Calculated properties

Within optB88-vdW, wolfram (Im-3m) is found to have an atomic volume of 16 Å^3/atom. Experiment gives W (Im-3m) a volume of 15.85 Å³/atom (diffraction).

RuCoPd₂Si₈ (R-3m) was studied in DFT (r2SCAN), where its ΔEf equals -0.3 eV per atom.

The (001) surface of ZnP2O6 (C2/c) (9.5 Å film) was studied in DFT (PBE), where its γ_surf equals 0.9 J m⁻².

Within DFT (PBE), PtSeTe(11-20) (P3m1) (5.9-Å-thick slab) is found to have a mean nearest-neighbor separation of 2.538 Å, a film thickness t from the outermost nuclear positions of 3.697 Å and a minimum nearest-neighbour distance of 2.451 Å.